First-principles data

* Kr (P63/mmc), +2% uniaxial strain along [1-100], other dimensions held: TASK mean electron mass 0.54 m_e; vs observed: unstrained Kr (solid, Fm-3m): electron mass = 0.5 m_e (from Wannier series of methyl iodide impurity, impurity absorption spectra)
* Ti2LaLiO6 (R3): r²SCAN+rVV10 mean electron mass 1.30 m_e
* Mg2Ta2O7 (Fd-3m): SCAN mean electron mass 0.52 m_e
* NaB6C (Amm2), +2% biaxial strain in the (001) plane: HSE06 mean electron mass 0.35 m_e
* HfSiO4 (I41/amd), +0.75% uniaxial strain along [110]: PBEsol (remark: doubtful) mean electron mass 1.60 m_e
* 2H-CuYO2 (P6_3/mmc), +2.4% (10-10) biaxial strain, out-of-plane dimension fixed: LDA mean electron mass 0.66 m_e
* C4Cl4S3 (P-1), at 2 GPa: EV93 (remark: doubtful) mean electron mass 1.74 m_e
* Cd3STe2 (Imm2), ε_biax = -3% in the (001) plane: r²SCAN+rVV10 mean electron mass 0.10 m_e
* CdLiKS2 (C2/m): HSE06 mean electron mass 0.29 m_e
* ScYCs2O4 (P-3m1): PBEsol mean electron mass 0.45 m_e
* ZnSnN2 (P21/c): r²SCAN+D3(BJ) mean electron mass 0.08 m_e
* SbN9 (R-3): rev-vdW-DF2 mean electron mass 2.50 m_e
* SrCu2O2 (I41/amd), +1% biaxial strain in the (100) plane: HLE16 mean electron mass 0.80 m_e
* CsSbTe2 (R3m), strained +1.2% in shear between [0001] and [11-20]: PBEsol mean electron mass 0.14 m_e
* C10H6Ga2F4N4 (C2/m), [001] axis strained uniaxially by -1.5%: HISS mean electron mass 3.58 m_e
* MoSe2 (P-6m2), pressurized to 1 GPa: rev-vdW-DF2 mean electron mass 0.56 m_e; vs observed: MoSe2 (1H monolayer, P63/mmc): electron mass = 0.8 m_e (monolayer, temperature dependence of Shubnikov-de Haas oscillation amplitude)
* Cs2NiIClBr2 (Pm): r²SCAN+rVV10 (remark: doubtful) mean electron mass 1.19 m_e
* ZnPb2Ge2O7 (P-42_1m): PBEsol mean electron mass 0.39 m_e
* C10H8 (P2_1/c), pressurized to 1 GPa: HSE06+D3 mean electron mass 3.00 m_e
* Zn2HgSnS4 (I-42m), -3% (001) biaxial strain, out-of-plane dimension fixed: PBEsol (remark: doubtful) mean electron mass 0.49 m_e
* PbMn2Cl6 (P-31m), -2% uniaxial strain along [0001]: PBEsol mean electron mass 1.28 m_e
* Al4Ca2SrO9 (R32): PBEsol mean electron mass 0.59 m_e
* C2H6Cd (P2_1/c): HSE06+D3(BJ) mean electron mass 0.80 m_e
* Cs2GeCl3Br (I4mm), keeping the Cs2SnCl3Br lattice: EV93 mean electron mass 0.39 m_e
* TaK3SeTe3 (R3m), [0001] axis strained uniaxially by +1%: PBEsol mean electron mass 0.93 m_e
* C3HClTe3 (P2_1/c), pressurized to 2 GPa: r²SCAN+D3(BJ) mean electron mass 0.81 m_e
* In2Sr3O6 (I4/mmm), ε_biax = +0.75% in the (001) plane: HLE16 mean electron mass 0.39 m_e
* ZnMgSe2 (R3m), ε_biax = +2.4% in the (10-10) plane: TASK mean electron mass 0.21 m_e
* C4H16B5NO11 (P1), ε_biax = +0.75% in the (001) plane: r²SCAN+rVV10 mean electron mass 0.71 m_e
* Cd5MgS3Se3 (P3m1): PBEsol mean electron mass 0.11 m_e
* HfSiGe2O8 (C2/m): r2SCAN mean electron mass 0.37 m_e
* SnSb4Te7 (P-3m1): vdW-DF2 (remark: doubtful: the gap is so narrow that the bands may be inverted) mean electron mass 0.12 m_e